Simulation summary

| Crystal | Space group | System | Functional | Remark | Result | measured |
|---|---|---|---|---|---|---|
| intermetallic FePt$_2$Pd | P4/mmm, #123 | - | GGA-PBEsol | not the ground state | N(E) within ~0.2 eV of E$_F$ 1.152 states/eV per atom; average electron speed at the Fermi level 2.954 10⁵ m/s; electron spin polarization in an energy window around E$_F$ -39.38 %; Voigt–Reuss–Hill shear modulus 87.99 GPa; E$_{Hill}$ 234.9 GPa; elastic stiffness c11 320.1 GPa | - |
| intermetallic RePt$_2$Ni | P4/mmm, #123 | - | GGA-PBEsol | - | N(E) within ~0.2 eV of E$_F$ 1.479 states/eV per atom; Voigt–Reuss–Hill shear modulus 108.8 GPa; E$_{Hill}$ 292.1 GPa; elastic stiffness c11 399.7 GPa; elastic stiffness c12 277.4 GPa; elastic stiffness c13 243.2 GPa | - |
| CHfN$_2$Ti$_2$ | I4mm, #107 | - | revPBE | - | N(E) within ~0.2 eV of E$_F$ 0.322 states/eV per atom | - |
| CdRhGe3 | I4mm, no. 107 | - | GGA-PBE | - | N(E) within ~0.2 eV of E$_F$ 0.347 states/eV per atom | - |
| C15 Pt$_2$Sr | - | - | GGA-PBEsol | - | N(E) within ~0.2 eV of E$_F$ 0.679 states/eV per atom; Voigt–Reuss–Hill shear modulus 59.40 GPa; E$_{Hill}$ 155.7 GPa; elastic stiffness c11 200.1 GPa; elastic stiffness c12 105.3 GPa; elastic stiffness c44 69.10 GPa | - |
| TiCrMoN$_3$ (titanium chromium molybdenum nitride) | P3m1, #156 | under an applied pressure of 6 GPa | LAK | - | N(E) within ~0.2 eV of E$_F$ 0.378 states/eV per atom; electron spin polarization in an energy window around E$_F$ -29.07 %; largest local spin magnetic moment μ$_{spin}$ 2.543 μ_B | - |
| Ge$_2$PdPt$_3$Si$_2$ | Pm, #6 | under an applied pressure of 4 GPa | DFT-LDA | - | N(E) within ~0.2 eV of E$_F$ 0.239 states/eV per atom | - |
| CsCl-type ErMg | - | - | GGA-PBEsol | - | N(E) within ~0.2 eV of E$_F$ 3.033 states/eV per atom; average electron speed at the Fermi level 1.140 10⁵ m/s; electron spin polarization in an energy window around E$_F$ -70.64 %; largest local spin magnetic moment μ$_{spin}$ 2.403 μ_B | - |
| rock-salt CrN | Fm$\bar{3}$m, #225 | - | GGA-PBE | not the ground state | N(E) within ~0.2 eV of E$_F$ 1.161 states/eV per atom; average electron speed at the Fermi level 2.148 10⁵ m/s; electron spin polarization in an energy window around E$_F$ 71.42 %; Voigt–Reuss–Hill shear modulus 104.1 GPa; E$_{Hill}$ 267.3 GPa; elastic stiffness c11 380.0 GPa | Young's modulus = 400 GPa (B1-NaCl); CrN (Fm-3m): C11 = 540 GPa (film, X-ray diffraction strain analysis of a polycrystalline coating) |
| CuSbF4 | Cmmm | at 8 GPa | optB88-vdW | doubtful | N(E) within ~0.2 eV of E$_F$ 0.492 states/eV per atom | - |
| HfTiGe2Si2 | F222 | - | GGA-PBE | - | N(E) within ~0.2 eV of E$_F$ 0.346 states/eV per atom | - |
| C$_2$Hf$_3$N$_2$Zr$_3$ | Pm, #6 | biaxial ε$_∥$ = -0.8%, (010) plane | DFT-LDA | - | N(E) within ~0.2 eV of E$_F$ 0.602 states/eV per atom; strain energy 2.533 meV/atom; average in-plane stress (tensile positive) -3.552 GPa | - |
| intermetallic NiCu$_3$Al$_4$ | P4/mmm, #123 | biaxial ε$_∥$ = +1.5%, (110) plane | vdW-DF-C09 | - | N(E) within ~0.2 eV of E$_F$ 0.248 states/eV per atom | - |
| CdSnS$_2$ (cadmium tin sulfide) | P4/nmm, #129 | under an applied pressure of 2 GPa | r²SCAN | - | N(E) within ~0.2 eV of E$_F$ 0.118 states/eV per atom | - |
| intermetallic TaMnRuAl | F$\bar{4}$3m, #216 | biaxial ε$_∥$ = -1%, (001) plane | r²SCAN | - | N(E) within ~0.2 eV of E$_F$ 0.717 states/eV per atom; average electron speed at the Fermi level 2.286 10⁵ m/s; electron spin polarization in an energy window around E$_F$ -95.77 %; largest local spin magnetic moment μ$_{spin}$ 1.112 μ_B | - |
| CaGa2Al2 | C2/m | on the lattice of SrGa2Al2 | GGA-PBEsol | doubtful | N(E) within ~0.2 eV of E$_F$ 0.255 states/eV per atom | - |
| AlV | P-6m2 | +1.5% biaxial strain in the (0001) plane, other dimensions held | DFT-LDA | - | N(E) within ~0.2 eV of E$_F$ 0.707 states/eV per atom; strain energy 7.387 meV/atom; average in-plane stress (tensile positive) 5.433 GPa | - |
| Sr$_2$TiRuO$_6$ (strontium titanium ruthenium oxide) | I4/m, #87 | uniaxial [001] strain of +3%, laterally clamped | GGA-PBEsol | - | N(E) within ~0.2 eV of E$_F$ 0.274 states/eV per atom; electron spin polarization in an energy window around E$_F$ -62.76 %; largest local spin magnetic moment μ$_{spin}$ 1.346 μ_B; strain energy 9.537 meV/atom; uniaxial stress (tension positive) 8.737 GPa | - |
| intermetallic FeCoPtNi | Pmmm, #47 | - | SCAN | - | N(E) within ~0.2 eV of E$_F$ 0.436 states/eV per atom; average electron speed at the Fermi level 5.007 10⁵ m/s; electron spin polarization in an energy window around E$_F$ -26.87 %; largest local spin magnetic moment μ$_{spin}$ 3.158 μ_B | - |
| MoReTe$_4$ (molybdenum rhenium telluride) | P$\bar{6}$m2, #187 | - | r²SCAN | - | N(E) within ~0.2 eV of E$_F$ 0.328 states/eV per atom; electron spin polarization in an energy window around E$_F$ 79.40 %; largest local spin magnetic moment μ$_{spin}$ 1.010 μ_B | - |
| MoReSe$_4$ (molybdenum rhenium selenide) | P$\bar{6}$m2, #187 | - | LDA (VWN) | - | N(E) within ~0.2 eV of E$_F$ 0.555 states/eV per atom | - |
| ordered RuCl2.5Br0.5 | Amm2, orthorhombic | (001) in-plane biaxial strain of +1.5% | rev-vdW-DF2 | - | N(E) within ~0.2 eV of E$_F$ 0.783 states/eV per atom; average in-plane stress (tensile positive) 1.031 GPa | - |
| B2 CoFe | Pm-3m | - | DFT-LDA | - | N(E) within ~0.2 eV of E$_F$ 0.933 states/eV per atom; average electron speed at the Fermi level 3.114 10⁵ m/s; electron spin polarization in an energy window around E$_F$ -65.95 %; largest local spin magnetic moment μ$_{spin}$ 2.530 μ_B | ordered moment = 3 μB (CuZn type, for Fe, ordered state) |
| ordered Ta$_3$Ge$_{0.5}$Si$_{0.5}$ | Pm$\bar{3}$, #200 | +1% biaxial strain parallel to (110), zero out-of-plane strain | r²SCAN | - | N(E) within ~0.2 eV of E$_F$ 0.982 states/eV per atom | - |
| SrSnS$_3$ (strontium tin sulfide) | Amm2, #38 | under an applied pressure of 3 GPa | TPSS | - | N(E) within ~0.2 eV of E$_F$ 0.206 states/eV per atom | - |
| NbWS$_4$ (niobium tungsten sulfide) | Cm, #8 | - | PBE+D3(BJ) | - | N(E) within ~0.2 eV of E$_F$ 0.447 states/eV per atom | - |
| Sc$_2$RuBiO$_6$ (scandium ruthenium bismuth oxide) | R3, #146 | biaxial ε$_∥$ = +1.5%, (0001) plane | r²SCAN | - | N(E) within ~0.2 eV of E$_F$ 0.449 states/eV per atom; electron spin polarization in an energy window around E$_F$ -99.98 %; largest local spin magnetic moment μ$_{spin}$ 0.826 μ_B | - |
| ordered MnS$_{0.5}$Se$_{0.5}$ | P3m1, #156 | - | TPSS | not the ground state; doubtful | N(E) within ~0.2 eV of E$_F$ 0.190 states/eV per atom; electron spin polarization in an energy window around E$_F$ -30.80 % | - |
| intermetallic CoPt$_2$Ni | Cmmm, #65 | +2% biaxial strain parallel to (010), zero out-of-plane strain | GGA-PBE | - | N(E) within ~0.2 eV of E$_F$ 1.344 states/eV per atom; average electron speed at the Fermi level 2.792 10⁵ m/s; electron spin polarization in an energy window around E$_F$ -68.25 %; largest local spin magnetic moment μ$_{spin}$ 2.005 μ_B; strain energy 15.97 meV/atom; average in-plane stress (tensile positive) 8.893 GPa | - |
| simple cubic Ge | Pm-3m | - | GGA-PBE | - | N(E) within ~0.2 eV of E$_F$ 0.481 states/eV per atom | - |
| Ru | Fm$\bar{3}$m, #225 | - | AM05 | - | N(E) within ~0.2 eV of E$_F$ 1.098 states/eV per atom | - |
| WVS2Se2 | P3m1 | - | rev-vdW-DF2 | - | N(E) within ~0.2 eV of E$_F$ 0.289 states/eV per atom; electron spin polarization in an energy window around E$_F$ -39.19 %; largest local spin magnetic moment μ$_{spin}$ 0.730 μ_B | - |